Computed values

[DFT (PBEsol)] szomolnokite (H2FeSO5) (C2/c), neutral Fe-on-S antisite, 36-atom cell (remark: not the ground state; doubtful): largest local spin magnetic moment μ_spin = 3.572 μB
[r2SCAN meta-GGA] Ba2NaOsO6 (No. 225), Cs replacing Ba (Cs_Ba), 1 of 8 replaced: largest local spin magnetic moment μ_spin = 0.327 μB
[DFT (PBEsol)] MgFeF4 (No. 65): largest local spin magnetic moment μ_spin = 3.668 μB
[DFT-LDA] Mo4GaS8 (F-43m): largest local spin magnetic moment μ_spin = 0.019 μB
[DFT (PBE)] Ta3VZr4C4N4 (No. 156) (remark: doubtful): largest local spin magnetic moment μ_spin = 0.012 μB
[PBE+D4] tolbachite (CuCl2), isolated sheet, layer count 2: largest local spin magnetic moment μ_spin = 0.526 μB
[DFT (PBEsol)] NaLiMnTa3O8 (No. 160): largest local spin magnetic moment μ_spin = 4.042 μB, ΔH_mix relative to Li2MnTa3O8 (R3m) and Na2MnTa3O8 (R3m) = 4.924 meV per atom
[DFT (PBE)] MgNiF4 (No. 65): largest local spin magnetic moment μ_spin = 1.705 μB
[r2SCAN meta-GGA] CrSiTe3 (R-3): largest local spin magnetic moment μ_spin = 2.996 μB; vs expt.: ordered moment = 2.86 μB (layered rhombohedral, single crystal, for Cr, 2 K, dc magnetization)
[HSE06 hybrid DFT] Ti2Cl3Br3 (No. 146), isolated sheet, layer count 2: largest local spin magnetic moment μ_spin = 0.824 μB
[PBE+U] MgNiO2 (No. 166): largest local spin magnetic moment μ_spin = 1.719 μB
[RPBE] HfVO4, isolated sheet: largest local spin magnetic moment μ_spin = 1.025 μB
[DFT (PBEsol)] α-cristobalite SiO2 (No. 92), neutral Si monovacancy (V_Si), supercell of 24 atoms (remark: doubtful): largest local spin magnetic moment μ_spin = 0.768 μB
[DFT (PBEsol)] MnZnSe2 (11-20) (No. 156), film thickness 4.0 Å: largest local spin magnetic moment μ_spin = 4.179 μB
[r2SCAN meta-GGA] SbTiO3 (11-20) (No. 160), film thickness 8.5 Å: largest local spin magnetic moment μ_spin = 0.459 μB
[HSE06 hybrid DFT] Ta2V2TeSe7, sheet: largest local spin magnetic moment μ_spin = 1.817 μB
[LDA+U] CrOCl (No. 59): largest local spin magnetic moment μ_spin = 3.016 μB
[DFT (PBE)] BiFe2AlO6 (No. 146): largest local spin magnetic moment μ_spin = 3.720 μB
[revPBE] Ga3AlP3As (No. 160), neutral Ga monovacancy (V_Ga) (site 3 of 3), supercell of 32 atoms: largest local spin magnetic moment μ_spin = 0.116 μB
[DFT (PBE)] YBi2O4Cl (P4/mmm), Sn substituting for Bi, 1 in 8 (remark: doubtful): largest local spin magnetic moment μ_spin = 0.323 μB
[DFT (PBEsol)] CuCrS2 (R3m): largest local spin magnetic moment μ_spin = 2.815 μB; vs expt.: ordered moment = 2.37 μB (for Cr, by neutron diffraction)
[r2SCAN meta-GGA] alpha-BiFeO3: largest local spin magnetic moment μ_spin = 3.747 μB; vs expt.: ordered moment = 3.75 μB (R3c, for Fe)
[vdW-DF-C09] ilmenite-type MnSnO3, neutral interstitial O (O_i), supercell of 40 atoms: largest local spin magnetic moment μ_spin = 4.525 μB
[DFT (PBE)] Fe2Co4InSb (No. 166): largest local spin magnetic moment μ_spin = 2.947 μB